Calculations on In₂NP [P3m1] with DFT (PBE) yield an average volume per atom of 20.9 Å³/atom.
Calculations on the scandium aluminum nitride ScAlN₂ [Pna2₁] (-1.5% biaxial strain in the (100) plane) with SevenNet-0 (machine-learned potential) (remark: doubtful: it relaxed to a cell whose proportions differ from the given one's by over 8%) yield an average volume per atom of 12.2 Å³/atom.
With DFT (PBEsol), we obtain for L10 FePd [P4/mmm] (spins alternating (001) planes) an average volume per atom of 13.2 Å³/atom.
Calculations on the indium tungsten nitride InWN₂ [P6₃/mmc] with DFT (PBEsol) yield an average volume per atom of 12.2 Å³/atom.
With DFT (PBEsol), we obtain for MnPtNi₆ intermetallic [Fm-3m] (+1.2% biaxial strain in the (111) plane) an average volume per atom of 11.5 Å³/atom.
With DFT (PBEsol), we obtain for CuAlO2 [R3m] an average volume per atom of 11.0 Å³/atom. In the lab, CuAlO2 (R-3m) shows a volume of 10.04 Å³/atom (diffraction).
Calculations on In3Sn [Cm] with DFT (PBEsol) yield an average volume per atom of 28.8 Å³/atom.
Calculations on the magnesium cobalt fluoride Mg₃CoF₈ [Cmmm] (+1% biaxial strain in the (100) plane) with MACE-MPA-0 (machine-learned potential) yield an average volume per atom of 11.8 Å³/atom.
Calculations on simple cubic Bi [Pm-3m] with DFT (PBEsol) yield an average volume per atom of 33.7 Å³/atom. As measured, Bi (R-3m) has a volume of 35.07 Å³/atom (78 K, diffraction).
With PET-OMat-S (machine-learned potential), we obtain for GeSi₄C [Imm2] (+1% uniaxial strain along [001]) an average volume per atom of 17.4 Å³/atom.
With DFT (PBEsol), we obtain for the lithium copper indium sulfide LiCuInS₃ [Imm2] an average volume per atom of 18.6 Å³/atom.
With PET-MAD-S 1.6+D3(BJ) (machine-learned potential), we obtain for the scandium gallium nitride Sc₅GaN₆ [C2/m] an average volume per atom of 10.9 Å³/atom.
With DFT (PBEsol), we obtain for the indium gallium oxide InGaO₃ [I4/mcm] (at 9 GPa) an average volume per atom of 10.3 Å³/atom. Experiment gives InGaO3 (P63/mmc) at ambient pressure a volume of 11.42 Å³/atom (diffraction).
With optB88-vdW, we obtain for Y₃C₂Br [P-3m1] an average volume per atom of 19.6 Å³/atom.
Calculations on CoAg intermetallic [Cmmm] with EAM (force field) yield an average volume per atom of 14.3 Å³/atom.
Calculations on Hf₂GeSiO₈ [P3m1] with MACE-MPA-0 (machine-learned potential) yield an average volume per atom of 24.2 Å³/atom.